When YVO<sub>4</sub> (yttrium vanadate) (I4<sub>1</sub>/amd, #141) (-1% biaxial strain in the (100) plane) is calculated with HSE06, the computed band gap is 4.6 eV. In the lab, unstrained YVO4 (I41/amd) shows an optical gap of 3.7 eV (powder, 295 K, inflection point of the photoluminescence excitation edge).
We ran r2SCAN+rVV10 on PdS2Br6 (P-1) (at 2 GPa) and found that its electron effective mass is 0.57 m_e.
When Cu2 O2 Sr1 (I4<sub>1</sub>/amd, #141) (+2% biaxial strain in the (100) plane) is calculated with HLE16, the electron effective mass is 0.80 m_e.
We ran r2SCAN on Ag3 Bi1 Se4 (I-42m, #121) (+2.4% biaxial strain in the (001) plane, other dimensions held) and found that its mean distance to the nearest neighbour is 2.669 Å, its shortest distance from Se to its first shell of neighbours is 2.656 Å and its longest distance from Se to its first shell of neighbours is 2.739 Å.
We ran HSE06 on Na2MnSiSe4 (P-4) (+0.5% biaxial strain in the (100) plane) and found that its magnetic moment is 0.0 μB/atom.
We ran r2SCAN on Nb3AlN2 (P63/mmc) (-1% biaxial strain in the (0001) plane) and found that its volume is 13 Å³/atom.
When C<sub>28</sub>H<sub>14</sub>S<sub>2</sub> (P-1, #2) is calculated with LDA (remark: doubtful: it includes the strain energy of another functional's geometry), the formation energy is 0.1 eV/atom.
When Al1 Co1 Cu1 (P3m1, #156) is calculated with r2SCAN (remark: without LO-TO splitting), the highest zone-center phonon is 362 cm-1.